## BiCs3SbBr9 in P3m1
MACE-MPA-0 (machine-learned potential) results
average volume per atom: 41.5 Å³/atom

## Zn3CdS2O2 in Amm2
PBEsol results
average volume per atom: 17.0 Å³/atom

## Hg3CdPb2Se2Te4 in Cm
PET-MAD-S 1.6 (machine-learned potential) results
average volume per atom: 33.9 Å³/atom

## barium tritelluride in P-421m
PBEsol results
average volume per atom: 33.0 Å³/atom

## vanadium monosulfide in Pnma
PBEsol results
average volume per atom: 13.0 Å³/atom
expt.: volume = 14.11 Å³/atom (diffraction)

## Pt2AgCu3 in Amm2
PET-OMAD-S (machine-learned potential) results
average volume per atom: 13.5 Å³/atom

## HfVO4 in Cmmm
PBEsol results
average volume per atom: 11.1 Å³/atom

## TiGePTe2 in R3m
r2SCAN+D3(BJ)-ATM results
average volume per atom: 23.6 Å³/atom

## NaK2Cl3 in I4/mmm
PET-OMat-S (machine-learned potential) results
average volume per atom: 29.7 Å³/atom

## PdRbCsBr6 in F-43m
r²SCAN results
average volume per atom: 33.3 Å³/atom

## monoclinic HfO2 in P21/c
SevenNet-0 (machine-learned potential) results
average volume per atom: 11.6 Å³/atom
expt.: volume = 11.53 Å³/atom (diffraction)

## Rb3Ge3Br2ClI6 in Cm
LDA results
average volume per atom: 34.9 Å³/atom

## GaAl2PAs2 in Imm2
PBEsol results
average volume per atom: 22.0 Å³/atom

## Mo2CaBaO8 in I-4
PBEsol results
average volume per atom: 14.6 Å³/atom

## Sr2CoMnO5 in P4/mmm
PET-OMat-S (machine-learned potential) results
average volume per atom: 13.0 Å³/atom

## Cd5S4Se in R3m
PET-OMAD-S+D3(BJ) (machine-learned potential) results
average volume per atom: 24.6 Å³/atom